Simulation summary

With r2SCAN+rVV10, we obtain for In2SnTa2O6 (Cmcm) a least plasma energy over polarisations of 0.36 eV, a ratio of the second-greatest to the greatest of the three principal plasma energies of 0.93, a share of sunlight that a flat surface absorbs of 38 %, a transmittance of daylight through a film 10 nm thick of 71 %, a plasmonic quality −ε1/ε2 at 633 nm of 1.73 and a reflectance at 633 nm of 62 %. With r²SCAN, we obtain for TlSrHfTaO6 (P4/nmm) a shear modulus of 103 GPa and a Young's modulus of 260 GPa. With HSE06, with r2SCAN's spin-orbit correction, we obtain for Lu4In2O9 (P-3c1) (wavelength: 213, thickness: 1200, diameter: 40, bias: 3, gap: HSE06, bands: semilocal) a calculated band gap in the photodiode of 4.06 eV. Calculations on Ga4Al2Sb5As (P3m1) with r2SCAN+rVV10 yield a density of 5.10 g/cm³, an energy above competing phases of 31 meV/atom and a cohesive energy of 3.30 eV/atom. Calculations on Pd5GaI2 (I4/mmm) with r²SCAN yield an energy of formation of -0.36 eV per atom. Calculations on BaPd3Au2 (P6/mmm) with r²SCAN yield a net moment of 0.00 μB per atom. Calculations on MnCo3 (P4/mmm) with r²SCAN yield a calculated band gap of 0.00 eV. Calculations on BaCuO2(O2) (P-1) with r2SCAN+U yield a net moment of 0.00 μB per atom. Calculations on ErHg2In (Fm-3m) with LDA yield a density of 13.05 g/cm³ and a states at Fermi level of 0.22 per eV per atom. Calculations on Po3Se4 (C2/c) with r2SCAN+rVV10 yield a volume of 28.9 Å³ per atom. With r2SCAN+rVV10, we obtain for a (11-1)-oriented KSb3S5 surface (P21/c) a surface energy of 0.25 J/m². Measurements on YBO3 (Cmcm) find a volume of 10.89 Å³/atom (diffraction). Calculations on YBO3 (R-3c) with a learned potential, at 300 K with vibrations, on a structure that the potential relaxed and DFT didn't yield a volume at 300 K with vibrations by a learned potential of 11.82 Å³ per atom. With r²SCAN, we obtain for VF3 (Cmcm) (remark: the magnetic order is undecided) a largest atomic moment of 1.53 μB and a magnetisation of 0.40 T. With r²SCAN, we obtain for NiPt4S5 (P42/mmc) (temperature: 300) a lattice thermal conductivity along c at 300 K by the Boltzmann equation in r2SCAN of 13.74 W/(m K). As measured, CdV2O6 (C2/m) has a density of 4280 kg/m³, or 4.28 g/cm³. Calculations on brannerite CdV2O6 with r2SCAN+U yield a density of 4.81 g/cm³ and an energy above competing phases of -11 meV/atom. With GGA-PBEsol, we obtain for a (114)-oriented MgCu2Si2 surface (I4/mmm) a surface energy of 1.22 J/m². Calculations on TcAlGe (I4mm) (temperature: 300) with r²SCAN yield a lattice thermal conductivity in its best direction at 300 K by the Boltzmann equation in r2SCAN of 21.53 W/(m K), a mean lattice thermal conductivity with one isotope of each element at 300 K by the Boltzmann equation in r2SCAN of 20.44 W/(m K), a share of the heat-carrying phonons' scattering that is by four-phonon collisions at 300 K by the Boltzmann equation in r2SCAN of 5.6 %, a free path beyond which half of the heat is carried at 300 K by the Boltzmann equation in r2SCAN of 41.3 nm, a lattice thermal conductivity along a at 300 K by the Boltzmann equation in r2SCAN of 21.53 W/(m K) and a lattice thermal conductivity along b at 300 K by the Boltzmann equation in r2SCAN of 21.53 W/(m K). With HSE, we obtain for TlCu2SbS4 (Ama2) a volume of 29.6 Å³ per atom. With r²SCAN, we obtain for the (10-1) surface of Tl2PbBiIn3S8 (C2/m) a surface energy of 0.18 J/m². With r²SCAN, we obtain for MgAs2 (I4122) a shear modulus of 20 GPa and a Young's modulus of 53 GPa. With AMSET without the carriers' screening of phonons (r2SCAN's bands fitted to HSE06's, with spin-orbit coupling), we obtain for YTa3S6 (P6322) (temperature: 900, bands: hse06, carriers: holes, doping: 19) a Seebeck coefficient with 10¹⁹ holes per cm³ at 900 K by AMSET of 384 μV/K, a peak power factor with holes at 900 K by AMSET of 23.1 μW/(cm K²), a peak power factor with holes at 900 K by AMSET along the best axis of 31.5 μW/(cm K²), a ratio of the best axis's peak power factor with holes at 900 K by AMSET to the worst axis's at that doping of 5.8 and a peak figure of merit with holes at 900 K for an assumed lattice of 1.17. With r2SCAN+U, we obtain for Cu3TiTa3O11 (R-3c) a bulk modulus of 216 GPa. With r²SCAN, we obtain for CeHf7O16 (P1) a net moment of 0.00 μB per atom. With r2SCAN+U, we obtain for MgNiO2 (P4/mmm) (temperature: 300) (remark: without scattering by spins) a lattice thermal conductivity in its best direction at 300 K by the Boltzmann equation in r2SCAN+U of 46.78 W/(m K), a mean lattice thermal conductivity with one isotope of each element at 300 K by the Boltzmann equation in r2SCAN+U of 48.05 W/(m K), a lattice thermal conductivity along a at 300 K by the Boltzmann equation in r2SCAN+U of 46.78 W/(m K), a lattice thermal conductivity along b at 300 K by the Boltzmann equation in r2SCAN+U of 46.78 W/(m K) and a lattice thermal conductivity along c at 300 K by the Boltzmann equation in r2SCAN+U of 42.74 W/(m K). Calculations on CaAl2Si2-type BaMg2As2 (P-3m1) (temperature: 300, bands: hse06, carriers: holes, doping: 19) with phonons at Γ and the response to a field (r2SCAN) yield a static permittivity, as AMSET was given it of 14.4 and a polar phonon's effective energy of 25 meV. Calculations on Cs2HgCdBr6 (Fm-3m) (temperature: 600, bands: hse06, doping: 21) with Boltzmann transport at a constant relaxation time (r2SCAN's bands fitted to HSE06's, with spin-orbit coupling) yield a peak power factor with electrons at 600 K for 10 fs of 4.2 μW/(cm K²), a peak power factor with electrons at 600 K for 10 fs along the best axis of 4.2 μW/(cm K²), a ratio of the best axis's peak power factor with electrons at 600 K to the worst axis's at that doping of 1.0, a Seebeck coefficient with 10²¹ holes per cm³ at 600 K from the bands alone of 93 μV/K, a conductivity mass with 10²¹ holes per cm³ at 600 K of 0.84 mₑ and a complexity factor with 10²¹ holes per cm³ at 600 K of 2.8. Calculations on Na2HgSiS4 (I-4) with r2SCAN+rVV10 yield a density of 3.52 g/cm³, an energy above competing phases of 35 meV/atom and a cohesive energy of 3.44 eV/atom. Calculations on InTe2 (P-3m1) with r2SCAN+rVV10 yield a volume of 30.1 Å³ per atom. With r²SCAN, we obtain for AgO2 (P42/mnm) a net moment of 0.00 μB per atom. With r²SCAN, we obtain for Mg6Si4C4O7 (P-3m1) a net moment of 0.00 μB per atom. Calculations on Ti3Al7C2 (P-3m1) with r²SCAN yield a resistivity at 300 K of a square wire 8 nm wide in r2SCAN of 17.6 μΩ cm. Calculations on the (100) surface of Cs2AlBi2 (Pnma) with r2SCAN+rVV10 yield a surface energy of 0.26 J/m².